{"compound": "sinoite (Si2N2O)", "system": "at p = 16 GPa", "method": "PET-OMAD-S (machine-learned potential)", "softest optical mode frequency at q = 0 (negative if unstable) [cm^-1]": 209.5}
{"compound": "VSnSe4", "space_group": "P-3m1", "method": "DFT-PBEsol", "net magnetic moment μ [Bohr magnetons per atom]": 0.18}
{"compound": "AuAsP2Se7", "space_group": "C2", "method": "SevenNet-l3i5+D3(BJ) (machine-learned potential)", "G_VRH [GPa]": 6.39, "Young's modulus (Voigt–Reuss–Hill average) [GPa]": 17.77, "Poisson's ratio (Hill)": 0.390, "polycrystalline longitudinal elastic wave velocity vl [km s⁻¹]": 2.558, "isotropic aggregate VS [km s⁻¹]": 1.087, "Debye temperature (elastic) [K]": 125.5}
{"compound": "ZnGeN2", "space_group": "P3m1", "system": "+1.6% strain applied along the [11-20] axis", "method": "DFT-PBE", "lattice constant a [Å]": 3.209, "length of lattice vector c [Å]": 5.343, "volumetric mass density [g cm⁻³]": 5.723, "mean nearest-neighbour (NN) spacing [Å]": 1.892, "minimum first-shell distance around Ge [Å]": 1.798, "distance from Ge to its farthest first-shell neighbor [Å]": 2.009}
{"compound": "SrPb3", "space_group": "Pm-3m", "method": "DFT-PBEsol", "volume per atom [Å^3/atom]": 30.1, "lab value": "SrPb3 (P4/mmm): volume 30.84 Å³/atom (diffraction)"}
{"compound": "ScGe2SbTe5", "space_group": "P3m1", "system": "+1% (0001) biaxial strain", "method": "rev-vdW-DF2", "volume per atom [Å^3/atom]": 29.5}
{"compound": "MgCd3ZnTe5", "space_group": "Cm", "system": "-2% (001) biaxial strain", "method": "DFT (r2SCAN)", "distance from Mg to its farthest first-shell neighbor [Å]": 2.798, "strain component in the direction normal to (001) [%]": 2.221}
{"compound": "GeNbCSn", "space_group": "Pmm2", "method": "DFT-PBEsol", "near-Fermi-level density of states (DOS, window half-width ≈ 0.2 eV) [states/eV per atom]": 0.544, "average vF [10⁵ m/s]": 4.217}
{"compound": "Sc3InAlN5", "space_group": "Cm", "method": "DFT-PBEsol", "bulk modulus B [GPa]": 209}
{"compound": "PbPtCo2O4", "space_group": "P2/m", "method": "DFT-PBEsol", "lattice constant a [Å]": 4.929, "b lattice parameter [Å]": 2.916, "length of lattice vector c [Å]": 6.482, "volumetric mass density [g cm⁻³]": 10.75, "mean nearest-neighbour (NN) spacing [Å]": 1.966, "interaxial angle β in the conventional cell [degrees]": 104.4}
{"compound": "high-temperature clinoenstatite (MgSiO3)", "space_group": "C2/c", "method": "DFT-PBE", "calculated VBM–CBM gap [eV]": 4.52, "lab value": "MgSiO3 (enstatite, Pbca): band gap 8.8 eV (300 K, normal-incidence specular reflectance)"}
{"compound": "CoAg2Al", "space_group": "P3m1", "system": "at p = 10 GPa", "method": "DFT-PBEsol", "volume per atom [Å^3/atom]": 13.7}
{"compound": "PbSnZr2O6", "space_group": "P4/mmm", "method": "DFT-PBEsol", "softest optical mode frequency at q = 0 (negative if unstable) [cm^-1]": -167.5}
{"compound": "Sb2AlP3", "space_group": "P3m1", "method": "r2SCAN+rVV10", "near-Fermi-level density of states (DOS, window half-width ≈ 0.2 eV) [states/eV per atom]": 0.168}
{"compound": "Ga4NPSb2", "space_group": "R3m", "method": "PET-OMat-S (machine-learned potential)", "remark": "without LO-TO splitting", "highest optical phonon frequency at Γ [cm^-1]": 559}
{"compound": "VMn2Tl", "space_group": "Fm-3m", "method": "MACE-MPA-0 (machine-learned potential)", "enthalpy of formation [eV/atom]": 0.28}